Computed values

| Crystal | Space group | System | Theory | Remark | Result | experimental value |
|---|---|---|---|---|---|---|
| MgHfN2(110) slab | I-42d, #122 | 3.4 Å film | HSE06@PBE | - | ionization energy 4.8 eV | - |
| NaLiNb2O6 | R3 | neutral Li vacancy, 40-atom cell | DFT (PBE) | - | mean outward shift of the defect site's first shell of neighbours 0.121 Å; largest shift of a host atom 0.159 Å | - |
| TiMn2Sn | Ama2 | - | DFT (PBEsol) | - | energy of formation -0.1 eV/atom | - |
| 1T-titanium diselenide | - | neutral O interstitial defect (O_{i}), 27-atom cell, Ti-rich | PBE+D3(BJ) | - | defect formation energy -1.0 eV | - |
| ordered Hf0.5Zr0.5SiO4 | I-4m2, #119 | In-for-Si substitution (In_{Si}) (site 2 of 2), 1 in 6 | DFT (PBE) | doubtful: the moment doesn't fit the electron count, so bands are partly filled on this k-mesh | net spin moment of the cell 0.592 μB; largest spin moment on one atom 0.091 μB | - |
| KMnS2 | C2/c | (001) surface, 12.2 Å film | DFT (PBE) | - | largest spin moment on one atom 2.903 μB | - |
| TaNiSi | F-43m, #216 | - | revPBE | - | density of states within about 0.4 eV of the Fermi level 0.685 states/eV per atom | - |
| HfWO4 | P21, #4 | - | DFT (PBE) | - | lattice constant a 5.079 Å; lattice constant b 5.042 Å; lattice constant c 5.328 Å; density 10.62 g/cm³; mean distance to the nearest neighbour 2.069 Å; β of the conventional cell 102.2 ° | - |
| ReSTe | I-4m2, #119 | neutral Te self-interstitial (Te_{i}), 24-atom cell, from the pure elements | DFT (LDA) | doubtful: it includes the strain energy of another functional's geometry | defect formation energy 4.3 eV | - |
| MgMn3F8 | Immm, #71 | neutral O interstitial defect (O_{i}), 24-atom cell | DFT (r2SCAN) | - | net spin moment of the cell 10 μB; largest spin moment on one atom 4.621 μB | - |
| Hf4ZrSe10 | C2/m | - | rev-vdW-DF2 | doubtful: the gap is so narrow that the bands may be inverted | hole mass (harmonic mean over directions) 0.277 m_e | - |
| ordered Na0.5Li0.5CrF4 | Immm, #71 | - | DFT (PBEsol) | doubtful | hole mass (harmonic mean over directions) 6.115 m_e | - |
| Zn2CdO3(100) slab | Cmc21, #36 | 15.4 Å film | BLYP+D3(BJ) | doubtful: it includes the strain energy of another functional's geometry | surface energy 1.5 J/m2 | - |
| Zn5S2Se2Te | I-4m2 | - | Stillinger-Weber (force field) | - | elastic constant C44 31.31 GPa; Poisson's ratio (Hill average) 0.339; longitudinal speed of sound in a polycrystal 5.045 km/s; transverse speed of sound in a polycrystal 2.491 km/s; elastic Debye temperature 293.4 K | - |
| ZrTa2C3 | Immm | (001) surface, 19.3 Å film | DFT (PBE) | - | mean distance to the nearest neighbour 2.232 Å; distance between the film's outermost nuclei 17.80 Å; shortest distance between two atoms 2.118 Å | - |
| ordered Na0.5Li0.5Ta0.5Nb0.5O3 | R3, #146 | - | DFT (PBEsol) | - | mean electron mass 1.36 m_e | - |
| WReS4 | Cm, #8 | two-dimensional (2D) nanosheet, 1 layer | optB88-vdW | - | energy of formation -0.7 eV/atom | - |
| ordered Zr0.2Ti0.8N | C2/m, #12 | neutral missing Ti atom (v_{Ti}) (site 1 of 2), 30-atom cell, from the pure elements | r2SCAN+D3(BJ) | doubtful: it includes the strain energy of another functional's geometry | defect formation energy 3.1 eV | - |
| SiC | P3m1 | Sb substituting for Si (site 3 of 5), 1 in 20 | DFT (r2SCAN) | doubtful | substitution energy 4.9 eV | - |
| β-germanium(IV) nitride(0001) slab | - | 7.8 Å film | DFT (PBEsol) | doubtful: it includes the strain energy of another functional's geometry | surface energy 2.1 J/m2 | - |
| Bi2Te2S | R-3m, #166 | two-dimensional (2D) nanosheet, 3 layers | r2SCAN+rVV10 | - | ionization energy 5.2 eV | - |
| WTeSe | Pm, #6 | - | DFT (PBE) | - | density of states within about 0.4 eV of the Fermi level 0.263 states/eV per atom | - |
| HfSSe | P3m1 | neutral Se interstitial, under +1.5% of biaxial strain in the (0001) plane, 27-atom cell | PBE+D3(BJ) | - | largest shift of a host atom 1.181 Å | - |
| Pt2Mo-type VNi2 | Immm | (100) surface, 3.7 Å film | DFT (LDA) | doubtful: it includes the strain energy of another functional's geometry | surface energy 3.2 J/m2 | - |
| Sb2Se3 | Pnma | sheet, 2 layers | r2SCAN+D3(BJ) | - | ionization energy 5.1 eV | Sb2Se3 (orthorhombic, Pbnm setting, Pnma): ionisation energy 5.13 eV ((100) face, XPS valence band edge and secondary electron cut-off) |
| WTaSi4 | Cmmm | (100) surface, 9.2 Å film | DFT (LDA) | - | work function 4.5 eV | - |
| B2CS(11-20) slab | R3m, #160 | 8.7 Å film | WC | - | electron affinity 4.2 eV | - |
| Al4In2WO12 | P1, #1 | - | TPSS | doubtful: it includes the strain energy of another functional's geometry | energy of formation -2.4 eV/atom | - |
| NbMo3S8 | Pmm2, #25 | P-for-S substitution (P_{S}) (site 3 of 4), 12.5% P | DFT (LDA) | doubtful | density of states within about 0.4 eV of the Fermi level 0.366 states/eV per atom | - |
| wurtzite mercuric sulfide(11-20) slab | P63mc, #186 | 8.3 Å film | DFT (PBE) | doubtful: it includes the strain energy of another functional's geometry | surface energy 0.1 J/m2 | - |
| Ni3Ag | Pm-3m, #221 | - | rSCAN | - | net moment 0.4 μB/atom | - |
| FeB (iron monoboride) | Pnma, #62 | (001) slab, 3.9 Å film | DFT (LDA) | - | calculated band gap 0.0 eV | bulk FeB (Pnma): band gap 0 eV (a metal, no gap) |